Computed values

Crystal	Symmetry	Method	Volume [Å³/atom]	measured
alpha-PbO2-type tin(IV) oxide	#60	r2SCAN	11.9	SnO2 (P42/mnm): volume = 11.92 Å³/atom (diffraction)